When AuCd4 (space group Ccce) is calculated with revPBE+D3(BJ) (remark: without LO-TO splitting), the highest optical phonon frequency at Γ is 161 1/cm.
We ran DFT-r2SCAN on Nb2CGe (space group No. 194) (on the lattice of Nb2CIn) (remark: without LO-TO splitting) and found that its highest optical phonon frequency at Γ is 594 1/cm.
We ran rev-vdW-DF2 on CdO (cadmium oxide) (space group No. 129) (on the lattice of SnO) (remark: without LO-TO splitting) and found that its highest optical phonon frequency at Γ is 548 1/cm. Measurements on unstrained CdO (rocksalt, Fm-3m) find a highest zone-centre phonon of 262 cm⁻¹ (infrared measurements).
When Pb2SbVO6 (space group No. 38) is calculated with MACE-MPA-0 (machine-learned potential) (remark: without LO-TO splitting), the highest optical phonon frequency at Γ is 615 1/cm.
When In4P3Sb (space group No. 160) is calculated with GFN1-xTB (tight binding) (remark: without LO-TO splitting), the highest optical phonon frequency at Γ is 337 1/cm.
When TaSTe (space group No. 216) is calculated with SevenNet-0 (machine-learned potential) (remark: without LO-TO splitting), the highest optical phonon frequency at Γ is 329 1/cm.
We ran rev-vdW-DF2 on ε-HfH2 (space group I4/mmm) (remark: without LO-TO splitting) and found that its highest optical phonon frequency at Γ is 1401 1/cm.
When w-indium nitride is calculated with DFT-PBEsol (remark: without LO-TO splitting), the highest optical phonon frequency at Γ is 562 1/cm. As measured, InN (F-43m) has a highest zone-centre phonon of 457 cm⁻¹ (film, Raman scattering).